Calculated properties

Task: estimate the r²SCAN0+SOC result for Rb2KInI4 (P2/m).
Answer: mean atomic volume 47.0 Å³ per atom

Task: estimate the SevenNet-l3i5 (machine-learned potential) result for Dy2AsO2 (I4/mmm).
Answer: mean atomic volume 18.4 Å³ per atom

Task: estimate the BEEF-vdW result for Zn3Cd2In2S8 (F222).
Answer: mean atomic volume 24.2 Å³ per atom

Task: estimate the mBEEF result for BaPdGaSi2 (I4mm).
Answer: mean atomic volume 20.4 Å³ per atom

Task: estimate the HISS+SOC result for Ag2ZnGeTe4 (I-4).
Answer: mean atomic volume 30.4 Å³ per atom

Q: What does WC give for ZrAuCuZn (F-43m)?
A: The mean atomic volume is 16.1 Å³ per atom.

Q: What does DFT (PBEsol) give for AlGeSb (P-3m1)?
A: The mean atomic volume is 27.5 Å³ per atom.

Task: estimate the HSE06 hybrid DFT result for Ca3Mg (Pm-3m).
Answer: mean atomic volume 37.7 Å³ per atom

Task: estimate the vdW-DF3-opt1 result for Sr2CuInO3S (P4/nmm).
Answer: mean atomic volume 15.9 Å³ per atom

Task: estimate the r2SCAN meta-GGA result for PbTiO3 (P2_1/m) (biaxially strained by -3% in the (100) plane).
Answer: mean atomic volume 14.7 Å³ per atom
When unstrained PbTiO3 (P4mm) is measured, the volume is 12.67 Å³/atom (158 K, diffraction).

Q: What does PET-OMAD-S (machine-learned potential) give for CsKPdGe2 (P-6m2) (biaxially strained by -1% in the (10-10) plane)?
A: The mean atomic volume is 40.1 Å³ per atom.

Task: estimate the r2SCAN meta-GGA result for GeC (P-6m2) (-2% biaxial strain in the (0001) plane).
Answer: mean atomic volume 11.7 Å³ per atom